Calculations on Ag2CuNi (Cmmm) (1 + 1 superlattice) with PET-OMat-S (machine-learned potential) yield a volume per atom of 14 Å3/atom.
With WC, we obtain for Mo6AlPt (Pm-3) (1 + 1 superlattice) a density of states within about 0.4 eV of the Fermi energy of 0.739 states/eV per atom.
With GFN1-xTB (tight binding), we obtain for InGaP2 (Cmmm) (3 + 3 superlattice) a volume per atom of 25 Å3/atom.
Calculations on BiISe (P6<sub>3</sub>mc, #186) with optPBE-vdW yield a formation energy per atom of -0.6 eV per atom. As measured, BiISe (Pnma) has a formation enthalpy of -103 kJ/mol (at 298 K, by electromotive force measurements).